DFT results

[vdW-DF-cx] cubic F3KMn: lattice constant a = 4.191 Å [measured: a = 4.19 Å (perovskite, 298 K, cubic or pseudocubic cell)]
[r2SCANh] BaO12Sm2Ti4 (space group Pm): lattice constant a = 12.152 Å, lattice constant b = 7.601 Å, lattice constant c = 22.429 Å, cell angle β = 90.39 degrees
[LDA] half-Heusler HfPdSn: lattice constant a = 6.229 Å [measured: a = 6.299 Å (diffraction)]
[PBE+D3] Tl2SeO4 (space group Pnma) (remark: D3 may have made this false): lattice constant a = 8.237 Å, lattice constant b = 6.229 Å, lattice constant c = 11.304 Å [measured: a = 7.939, b = 6.084, c = 10.965 Å (diffraction, on the paper's own axes)]
[SCAN] Pb2Nb2O3(SeO3)4 (space group C2/c): lattice constant a = 26.666 Å, lattice constant b = 7.032 Å, lattice constant c = 7.691 Å, cell angle β = 94.25 degrees
[PBEsol] Rh2O3 (space group R-3c): lattice constant a = 5.109 Å, lattice constant c = 13.820 Å [measured: a = 5.108, c = 13.81 Å (powder)]
[LAK] NdTe2 (space group P4/nmm): lattice constant a = 4.593 Å, lattice constant c = 9.306 Å [measured: a = 4.377, c = 9.06 Å (Cu2Sb type)]
[HSEsol] α-AgGaO2 (space group R-3m): lattice constant a = 2.965 Å, lattice constant c = 18.383 Å [measured: a = 2.989, c = 18.534 Å (3-layer polytype, powder)]